Calculated properties

r2SCAN gives the (112) surface of La4Cu2Te3 [C2/m] a work function of 3.09 eV. PBEsol gives Hf5PbSnB8 [P3m1] a G-modulus of 122 GPa and a Young's modulus E of 288 GPa. the RPA on formation and cohesion (on r²SCAN's orbitals) predicts that V6MoTc2 [P-3m1] has a RPA energy of formation ΔEf of -0.26 eV atom⁻¹. r²SCAN+rVV10 predicts that Cd5Te4Se [I-4] has a density ρ of 5.74 g/cm³, a decomposition energy ΔEd (compound minus competing phases) of 37 meV per atom and an E_coh of 2.44 eV atom⁻¹. r²SCAN+rVV10 predicts that BaThAl [R-3m] has a calculated band-gap energy of 0.00 eV. r2SCAN predicts that HfPt5Al2 [I4/mmm] has a density ρ of 16.53 g/cm³, a decomposition energy ΔEd (compound minus competing phases) of 22 meV per atom, an E_coh of 6.35 eV atom⁻¹ and a density of states at the Fermi level of 0.14 per eV per atom. r2SCAN predicts that MgBeSn2P4 [I-4] has a density ρ of 3.67 g/cm³, a decomposition energy ΔEd (compound minus competing phases) of 30 meV per atom and an E_coh of 3.52 eV atom⁻¹. HSEsol predicts that GdAg4Ir3(SO4)8 [C2/m] has a calculated band-gap energy of 3.48 eV. HSE06 gives YZnAsO [R-3m] a calculated Eg^dir of 1.59 eV and a calculated band-gap energy (incl. SOC) of 1.41 eV. Measurements on YZnAsO (P4/nmm) find a band gap of 1.9 eV (optical). r²SCAN+rVV10 gives Tl8RuP7O16F16 [Amm2] (remark: the magnetic order is undecided) a net spin moment of 0.02 Bohr magnetons per atom. r2SCAN predicts that the (210) surface of FeB-type YPt [Pnma] has a work function of 3.39 eV. PBEsol predicts that Ni6SnTe2 [I4mm] has a net spin moment of 0.00 Bohr magnetons per atom. HSE06 predicts that MgAl2N2 [P63/mmc] has a calculated Eg^dir of 1.97 eV. r²SCAN+rVV10 gives CsRh4ZnAs3 [P4/mmm] a G-modulus of 46 GPa and a Young's modulus E of 114 GPa. PBEsol gives Ti2GaAl4Ge [C2/m] a heat of formation of -0.44 eV atom⁻¹. a learned potential gives ScReN3 [Cmcm] a MLIP-relaxed energy of the most stable alternative polymorph from a structure search relative to the MLIP-relaxed crystal of -8 meV per atom.